[SevenNet-0 (machine-learned potential)] hexagonal KICl2 [P63/mmc, hexagonal] (remark: doubtful: it relaxed to a cell whose proportions differ from the given one's by over 8%): volume = 43.8 Å³/atom; vs experiment: KICl2 (P21/c): volume 33.47 Å³/atom (diffraction)
[TM] monoclinic Y2HfZrN4 [P2/m, monoclinic], neutral V_Y (site 1 of 2), 64-atom supercell (remark: doubtful): density of states within about 0.4 eV of the Fermi level = 0.191 states/eV per atom